How well do first-principles methods describe α-ZrI2?

Band gap
- calculated, OFR2: 0.28 eV
- calculated, HSE06: 0.65 eV
- calculated, r²SCAN: 0.32 eV
- calculated, r²SCAN+rVV10: 0.28 eV
- calculated, vdW-DF3-opt2: 0.17 eV
- calculated, r²SCAN+D3(BJ): 0.29 eV
- calculated, LDA: 0.19 eV
- calculated, HSE06+D3: 0.68 eV
- calculated, HSE12: 0.85 eV
- calculated, rVV10: 0.20 eV
- experiment: 0.1 eV (α (β-MoTe2 type), approximate, electrical)

Volume
- calculated, r²SCAN+D3(BJ): 32.21 Å³/atom
- calculated, PET-MAD-S 1.6+D3(BJ) (machine-learned potential): 31.91 Å³/atom
- calculated, r²SCAN+rVV10: 32.16 Å³/atom
- calculated, vdW-DF3-opt2: 31.46 Å³/atom
- calculated, HSE06+D3: 32.4 Å³/atom
- calculated, rVV10: 32.69 Å³/atom
- experiment: 31.61 Å³/atom (diffraction)